First-principles data

Calculations on tetragonal Al4MnRh2 [P4/mmm, no. 123] with PBEsol yield a c33 of 231.4 GPa, a c44 of 74.49 GPa, a highest Γ-point phonon frequency of the simulation cell of 373.1 cm^-1, a maximum spin magnetic moment on a single atom of 1.639 Bohr magnetons, an isotropic Poisson ratio (VRH) of 0.307 and a longitudinal wave velocity of the polycrystalline aggregate of 6.431 km/s.
With MVS, we obtain for SmNiRuGe2 [I-4m2] (at 1.5 GPa) a net magnetic moment μ of 1.16 Bohr magnetons per atom.
With PBEsol, we obtain for tetragonal Ir3Rh2 [I4/mmm, no. 139] an average DOS within approximately ±0.2 eV of the Fermi level of 1.058 states/eV per atom.
Calculations on cubic IrRu7 [Fm-3m, no. 225] with PBEsol yield an E_f of 0.07 eV per atom.
Calculations on monoclinic neptunium disilicide [C2/c, no. 15] (biaxial ε_∥ = +1.5%, (001) plane) with HSE06 (remark: doubtful: the result may have an error that comes from the set-up or the analysis) yield a maximum spin magnetic moment on a single atom of 3.604 Bohr magnetons.
With r2SCAN, we obtain for tetragonal Cl5Rb2Ti [P4/mmm, no. 123] a volume per atom of 31.0 Å³/atom.
Calculations on rhombohedral CGe3Pb6 [R3m, no. 160] with PET-OMAD-S (machine-learned potential) (remark: without LO-TO splitting) yield a highest-frequency Γ mode without LO–TO splitting of 426 cm^-1.
With HSE06, we obtain for Cd3MgO4 [Cmmm] a calculated band gap E_g of 1.29 eV.
Calculations on tetragonal FeNi9Ti2 [P4/mmm, no. 123] with PBEsol yield a calculated band gap E_g of 0.00 eV.
Calculations on M-yttrium niobate with HSE06 yield a unit-cell parameter a of 7.035 Å, a b-axis length of 10.97 Å, a unit-cell edge length c of 5.067 Å, a crystallographic density D_x of 5.573 g/cm3, an average nearest-neighbor distance of 1.943 Å and a conventional unit cell angle β of 131.5 deg. In experiments on it, a = 7.645, b = 10.999, c = 5.317 Å (structure refinement by Weitzel & Schröcke, on the paper's own axes) and the density is 5.57 g/cm³ (β-fergusonite, calculated from cell).
With SCAN, we obtain for monoclinic AsIn4PSb2 [C2, no. 5] a calculated band gap E_g of 0.00 eV.
Calculations on AgCuCoSn [Pmmm] with PET-OMat-S (machine-learned potential) yield a lowest Γ-point phonon frequency excluding acoustic modes (imaginary reported as negative) of 70.83 cm^-1.